[HSE06] TiIrZnCu (space group F-43m): volume per atom = 14.0 A^3/atom
[r2SCAN] bct Si (space group I4/mmm, tetragonal), under 4 GPa pressure: volume per atom = 20.4 A^3/atom [measured: Si (Fd-3m) at ambient pressure: volume 20.02 Å³/atom (diffraction)]
[HSE06] ordered Cd0.2Zn0.8Se0.8Te0.2 (space group R3m, rhombohedral), under 0.5 GPa pressure: volume per atom = 25.1 A^3/atom
[r2SCAN+rVV10] Zn2PBr (space group I-42d): volume per atom = 23.0 A^3/atom